- monoclinic Tl2Te3 (dithallium tritelluride) [Cc]: rVV10 lattice constant a 12.123 Å, lattice constant b 6.873 Å, lattice constant c 10.452 Å, cell angle β 122.55 degrees
- SbAs [R3m]: vdW-DF-cx lattice constant a 4.064 Å, lattice constant c 10.642 Å [lab value: a = 4.066, c = 10.889 Å (single crystal, 295 K, single-crystal X-ray diffraction)]
- CsPbI2Br [Pnma]: MS2 lattice constant a 8.965 Å, lattice constant b 11.667 Å, lattice constant c 8.670 Å
- orthorhombic PbVO2(SeO3)F [Pbca]: rVV10 lattice constant a 8.206 Å, lattice constant b 13.051 Å, lattice constant c 9.902 Å [lab value: a = 8.147, b = 13.026, c = 9.812 Å (293 K, diffraction, on the paper's own axes)]
- filled skutterudite CeRu4P12: LDA lattice constant a 7.969 Å [lab value: a = 8.038 Å (filled skutterudite)]
- monoclinic CuNb3O8 [P2_1/c]: PBEsol lattice constant a 7.482 Å, lattice constant b 5.036 Å, lattice constant c 15.218 Å, cell angle β 107.44 degrees [lab value: a = 7.536 Å (powder X-ray diffraction, on the paper's own axes)]
- orthorhombic silver sulfate: rev-vdW-DF2 lattice constant a 5.563 Å, lattice constant b 11.182 Å, lattice constant c 12.478 Å [lab value: a = 5.796, b = 10.224, c = 12.667 Å (diffraction, on the paper's own axes)]
- LiZnP [F-43m]: r2SCAN+D3 lattice constant a 5.659 Å [lab value: a = 5.78 Å (antifluorite type)]
- eta-AuSn4 [Ccce]: vdW-DF2 lattice constant a 6.880 Å, lattice constant b 12.791 Å, lattice constant c 6.912 Å [lab value: a = 6.516 Å (298 K, Bond X-ray diffractometry, on the paper's own axes)]
- hexagonal praseodymium(III) oxide: LAK lattice constant a 3.912 Å, lattice constant c 6.194 Å [lab value: a = 3.85, c = 6 Å (A-type (hexagonal La2O3 type))]
- tetragonal Fe2As (diiron arsenide) [P4/nmm]: r2SCANh lattice constant a 3.867 Å, lattice constant c 5.779 Å [lab value: a = 3.63, c = 5.98 Å (C38)]
- rock-salt SrS [Fm-3m]: BEEF-vdW lattice constant a 6.089 Å [lab value: a = 6.02 Å (298 K)]
- trigonal Mn4Nb2O9 [P-3c1]: HSE06+D3 (remark: D3 may have made this false) lattice constant a 5.273 Å, lattice constant c 14.185 Å [lab value: a = 5.324, c = 14.322 Å (powder, 295 K, X-ray diffraction)]
- orthorhombic K2Hg3Sn2S8 [Aea2]: r2SCAN lattice constant a 19.793 Å, lattice constant b 10.038 Å, lattice constant c 8.543 Å [lab value: a = 19.563, b = 9.853, c = 8.467 Å (single crystal, single-crystal X-ray diffraction, on the paper's own axes)]
- monoclinic K2CuIn3Se6 [C2/c]: rVV10 lattice constant a 11.646 Å, lattice constant b 11.652 Å, lattice constant c 21.557 Å, cell angle β 97.94 degrees
- KYbSiS4 [P21]: r2SCAN+D4 lattice constant a 6.365 Å, lattice constant b 6.579 Å, lattice constant c 8.464 Å, cell angle β 107.63 degrees [lab value: a = 6.316, b = 6.557, c = 8.571 Å (single crystal, 298 K, single-crystal X-ray diffraction, on the paper's own axes)]